DFT results

PBEsol gives cubic GeS (Fm-3m, cubic) (cell parameters taken from GeSe) (remark: doubtful: the gap is so narrow that the bands may be crossed or inverted) a calculated minimum direct band gap of 0.034 eV. Measurements on unstrained GeS (Pnma) find a smallest direct gap of 1.59 eV (single crystal, 295 K, photoreflectance).
LDA predicts that calcio-olivine (Ca2SiO4) ((100) plane strained biaxially by +1%) has a calculated minimum direct band gap of 4.147 eV.
rSCAN predicts that orthorhombic SnTiHf2O8 (Immm, orthorhombic) (ε_[010] = +1.5%, uniaxial) has a calculated minimum direct band gap of 2.306 eV.
r2SCAN gives rhombohedral In2BiLaO6 (R32, rhombohedral) a calculated minimum direct band gap of 2.428 eV.
r2SCAN gives tetragonal ordered Mg0.5Zn0.5O (I-42d, tetragonal) ((100) plane strained biaxially by -0.5%) a calculated minimum direct band gap of 2.551 eV. In experiments on Mg0.5Zn0.5O (alloy, P63mc), the band gap is 4.5 eV (film).
PBEsol predicts that 4H-SiC (P6_3mc, hexagonal) (pressurized to 3 GPa) has a calculated minimum direct band gap of 3.253 eV. In the lab, SiC (cubic, F-43m) at ambient pressure shows a smallest direct gap of 6.0 eV (300 K).
HSE06@PBE gives monoclinic SnK2CSiO7 (P2_1/m, monoclinic) a calculated minimum direct band gap of 5.208 eV.
PBEsol gives zinc blende ScN a calculated minimum direct band gap of 2.360 eV. In experiments on ScN (rock-salt, Fm-3m), the smallest direct gap is 2.1 eV.